[HSE06] Cd2 Mg1 S5 Zn2 (space group Imm2, #44): minimum optical phonon frequency ω_min at the Γ point (imaginary modes negative) = 46.96 cm⁻¹
[HSE06] S5 Sr6 Te1 (space group C2/m, #12) (remark: without LO-TO splitting): highest Γ-point phonon frequency = 244 cm⁻¹
[PBEsol] Ca1 Ge1 Mg1 (space group P63/mmc, #194) (remark: without LO-TO splitting): highest Γ-point phonon frequency = 303 cm⁻¹
[GW (G₀W₀@HSE06)] In2PSb (space group Cm): calculated VBM–CBM gap = 0.60 eV
[GAM] Ta2GaC MAX phase (space group P63/mmc, #194): formation energy per atom = -0.35 eV atom⁻¹
[G0W0+BSE] In1 O4 V1 (space group Cmcm, #63), +0.75% shear, axes [010] and [001]: binding energy of the lowest Q = 0 exciton = 1.110 eV, optical gap (lowest bright exciton) = 4.457 eV, real part of the complex refractive index at 589 nm with excitonic effects = 2.019
[PBEsol] Ag1 Cu1 Si1 (space group F-43m, #216): calculated VBM–CBM gap = 0.00 eV
[HSE06] CaPd2AsP3 (space group Imm2), -1.2% biaxial strain in the (001) plane: elastic strain energy = 3.867 meV per atom, average in-plane stress (tensile positive) = -2.619 GPa
[MACE-MPA-0 (machine-learned potential)] Ag1 Au2 Zn1 (space group P4/mmm, #123): volume = 17.1 Å³/atom
[PBEsol] I1 La1 O4 P2 (space group P4/mmm, #123) (remark: doubtful; without LO-TO splitting): highest Γ-point phonon frequency = 488 cm⁻¹
[PET-MAD-S 1.6 (machine-learned potential)] Cu1 Mo1 Nb1 Ti1 (space group F-43m, #216), biaxially strained by +1% in the (001) plane: volume = 15.4 Å³/atom
[HSE06] N2 Sn1 Sr1 (space group I-42d, #122): minimum optical phonon frequency ω_min at the Γ point (imaginary modes negative) = 109.6 cm⁻¹
[MS0] LaCuOS (space group P4/nmm): calculated min. direct gap = 1.954 eV [measured: band gap = 3.14 eV (tetragonal, direct)]
[HISS] Al2 Hf1 Pd1 (space group P4/mmm, #123): electronic DOS in a window of about ±0.2 eV centered on the Fermi energy = 0.309 states/eV per atom, average Fermi velocity = 8.061 10⁵ m/s
[HSE12s] 2H-MoTe2: calculated VBM–CBM gap = 1.09 eV [measured: band gap = 0.85 eV (ionic gate spectroscopy)]
[r2SCAN] HfZr3N4 (space group Pmmm): formation energy per atom = -1.99 eV atom⁻¹
[PET-MAD-S 1.6 (machine-learned potential)] Be1 Cd1 Po2 (space group Pmn21, #31): minimum optical phonon frequency ω_min at the Γ point (imaginary modes negative) = 26.18 cm⁻¹
[HSE06] InAl5AsSb5 (space group P3m1) (remark: without LO-TO splitting): highest Γ-point phonon frequency = 363 cm⁻¹
[OFR2] SiC (space group C2/m), -1.2% uniaxial strain along [100]: calculated min. direct gap = 1.122 eV [measured: unstrained SiC (3C, F-43m): smallest direct gap = 6.0 eV (298 K)]
[r2SCAN+D3(BJ)] C2 F6 S1 (space group P21/m, #11): a-axis lattice constant = 5.637 Å, lattice parameter b = 7.197 Å, c lattice constant = 6.167 Å, D_calc = 2.326 g/cm^3, average nearest-neighbor distance ⟨d_NN⟩ = 1.441 Å, conventional-cell β = 103.9 °
[PBEsol] Mg1 Pb1 S3 Sn1 (space group Imm2, #44): minimum optical phonon frequency ω_min at the Γ point (imaginary modes negative) = -45.85 cm⁻¹
[r2SCAN] Be1 Cd2 S3 (space group P-3m1, #164): D_calc = 5.185 g/cm^3, average nearest-neighbor distance ⟨d_NN⟩ = 2.558 Å, a-axis lattice constant = 3.643 Å, c lattice constant = 9.197 Å, Be-site bond length averaged over the 6 nearest neighbours = 2.442 Å
[r2SCAN] Co3 Ni2 Pt1 (space group P4/mmm, #123): a-axis lattice constant = 2.547 Å, c lattice constant = 10.79 Å, D_calc = 11.61 g/cm^3, average nearest-neighbor distance ⟨d_NN⟩ = 2.501 Å
[PBEsol] Au1 Mo1 Zn1 (space group P4mm, #99): volume = 15.2 Å³/atom